Simulation summary

compound & space group & system & method & remark & result & observed \\
\hline
Ca4IrPt & C2/c & - & DFT (r2SCAN) & - & unscreened free-carrier plasma energy ħω_p 2.68 eV; minimum Drude plasma frequency over polarization directions 2.12 eV; lowest volume plasmon energy Ep 9.10 eV; localised surface plasmon Q factor (−ε1/ε2) for 633 nm light 0.19; solar absorptance of an opaque sample 47 %; visible transmittance T_vis at a film thickness of 10 nm 39 % & - \\
LaGaSe2 & Pm & - & r2SCAN+rVV10 & - & K0 65 GPa & - \\
RbYb(SO4)2 & P2/c & - & DFT (r2SCAN) & - & principal EFG component Vzz at the Rb site 2.79 ×10²¹ V/m²; EFG asymmetry parameter η at the Rb site 0.72; absolute value of eQV_zz/h at the rubidium nucleus 9.01 MHz; max. NQR freq. (Rb) 4.88 MHz; principal EFG component Vzz at the S site -2.85 ×10²¹ V/m²; EFG asymmetry parameter η at the S site 0.92 & - \\
Ir4Si5 & P21/m & - & DFT (r2SCAN) & - & NN Ir–Si separation 2.30 angstrom & - \\
Sr4Rh2CuZn & P-6m2 & - & r2SCAN+rVV10 & metallic, and in good metals electrons carry most of the heat & ratio of bulk modulus to shear modulus 2.79; longitudinal speed of sound 3.06 km/s; shear sound velocity 1.51 km/s; average elastic wave velocity vm 1.69 km/s; Debye temperature θD 160 K; minimum lattice thermal conductivity κ_min 0.34 W m-1 K-1 & - \\
CaV(AsO4)2 & C2/m & - & r2SCAN+U & - & pressure derivative of the band gap -8.2 meV/GPa; calculated change in band gap per unit volumetric strain 0.50 eV; calculated logarithmic volume derivative of the minimum direct bandgap -0.09 eV; logarithmic derivative of the magnetic moment with respect to volume 0.19; bulk modulus (K) 60.7 GPa & - \\
Sr6Sn2Si & P-62m & - & DFT (r2SCAN) & - & real part of the dielectric function at 633 nm 3.8; absorptive part ε2 of the complex permittivity for 633 nm light 20 & - \\
Mn3(P2O7)2 & P1 & - & hybrid DFT (HSE06) & - & calculated bandgap energy 1.46 eV & - \\
TiCoGa5 & P4/mmm & - & DFT (r2SCAN) & - & absolute value of eQV_zz/h at the cobalt nucleus 7.05 MHz; max. NQR freq. (Co) 1.51 MHz & - \\
Mg3IrIn3Ge2 & P-62m & - & DFT (r2SCAN) & - & average Mg Bader charge 1.58 e; average Ir Bader charge -2.14 e; average In Bader charge 0.20 e; average Ge Bader charge -1.59 e & - \\
Ni9Ga2Sn & P4/mmm & - & DFT (r2SCAN) & - & ΔHf -0.22 eV/atom & - \\
SrCaB5O9Cl·H2O & P1 & - & DFT (r2SCAN) & - & energy offset between the first and second valence bands 0.18 eV & - \\
Sc2MnGe2 & P4/mbm & - & DFT (r2SCAN) & - & mean ε2 over 800–2500 nm (interband only, no Drude term) 26 & - \\
Y2CuZn & P4/mmm & - & DFT (r2SCAN) & - & volume-normalised absorption cross-section of a small spherical particle in water over 400–700 nm 21 μm²/μm³; volume-normalised absorption cross-section of a small spherical particle in water over 700–1350 nm 8.2 μm²/μm³ & - \\
LaCrO4Br & C2/m & - & DFT (r2SCAN) & - & 5d-projected electron count per La site in the occupied bands 1.1; mean energy of the filled lanthanum 5d states measured from the valence band edge -3.73 eV; 4f-projected electron count per La site in the occupied bands 0.2; mean energy of the filled lanthanum 4f states measured from the valence band edge -2.82 eV; 3d-projected electron count per Cr site in the occupied bands 3.8; mean energy of the filled chromium 3d states measured from the valence band edge -5.39 eV & - \\
HfGe & Cmcm & - & DFT (r2SCAN) & - & mean ε2 over 800–2500 nm (interband only, no Drude term) 36 & - \\
Nb2Pt9Cu & P4/mmm & - & DFT (r2SCAN) & - & principal EFG component Vzz at the Nb site 0.23 ×10²¹ V/m²; EFG asymmetry parameter η at the Nb site 0.00; absolute value of eQV_zz/h at the niobium nucleus 1.76 MHz; max. NQR freq. (Nb) 0.294 MHz; principal EFG component Vzz at the Cu site 2.42 ×10²¹ V/m²; EFG asymmetry parameter η at the Cu site 0.00 & - \\
CoCrRuO6 & P42nm & - & r2SCAN+U & - & ωp 0.55 eV; root mean square (RMS) electron velocity on the Fermi surface 1.04 ×10⁵ m/s; λ × ρ0 195 ×10⁻¹⁶ Ω m²; smallest intraband plasma frequency 0.37 eV; maximum plasma frequency 0.62 eV; figure of merit ρλ along the optimal transport axis 165 ×10⁻¹⁶ Ω m² & - \\
Ti2NbCo9 & R-3m & - & DFT (r2SCAN) & - & local magnetic moment on Ti -0.80 Bohr magnetons; local magnetic moment on Nb -0.41 Bohr magnetons & - \\
CaC2-type strontium carbide & - & - & hybrid DFT (HSE06) & - & calculated bandgap energy 2.95 eV & - \\
Zr6FeCu & I4/mmm & - & DFT (r2SCAN) & - & ΔHf -0.03 eV/atom & - \\
AuZnAl & F-43m & - & DFT (r2SCAN) & - & density of states at the Fermi level 0.33 per eV per atom & - \\
Ti4Pd4Zn & I4/mmm & - & DFT (r2SCAN) & - & spectral reflectance R(λ) at 450 nm 53 %; spectral reflectance R(λ) at 550 nm 52 %; spectral reflectance R(λ) at 633 nm 52 %; spectral reflectance R(λ) at 650 nm 52 % & - \\
Sc3Ti & P63/mmc & - & DFT (r2SCAN) & - & K0 62 GPa & - \\
Y2CuSi & Amm2 & - & DFT (r2SCAN) & - & ε2^inter(3 eV) 8.2; ε2^inter(5 eV) 8.2 & - \\
YbUPo4 & Imm2 & - & r2SCAN+rVV10 & - & net magnetization 0.00 μ_B/atom & - \\
C19H16BrP & P21 & - & r2SCAN+rVV10 & - & hole mass along an axis tilted 12° from [10−1] 1.4 mₑ; hole mass along an axis tilted 16° from [101] 6.4 mₑ; b-axis hole mass mh,b 9.9 mₑ & - \\
Y5P4Te & Immm & - & DFT (r2SCAN) & - & C44 43.8 GPa; C55 85.2 GPa; C66 46.0 GPa & - \\
La3Ir2Ge4 & C2/m & - & DFT (r2SCAN) & - & La 5d partial density of states at the Fermi level per eV per La atom 0.60; La 4f partial density of states at the Fermi level per eV per La atom 0.083; Ir 5d partial density of states at the Fermi level per eV per Ir atom 0.50; Ge 4s partial density of states at the Fermi level per eV per Ge atom 0.029; Ge 4p partial density of states at the Fermi level per eV per Ge atom 0.41 & - \\
La3RhIn3Sn2 & P-62m & - & DFT (r2SCAN) & - & atomic volume 26.9 Å3/atom & - \\
Cs2Hg2I4Br2·H2O & Pc & - & r2SCAN+rVV10 & - & atomic volume 33.0 Å3/atom & volume = 34.30 Å³/atom (296 K, diffraction) \\
PdSnSe & P213 & 119Sn Mössbauer spectrum & DFT (r2SCAN) & - & Sn Mössbauer isomer shift with respect to CaSnO3 or SnO2 2.28 mm/s; quadrupole splitting ΔEQ of Sn -1.29 mm/s; principal EFG component Vzz at the Sn site 15.5 ×10²¹ V/m²; EFG asymmetry parameter η at the Sn site 0.00 & - \\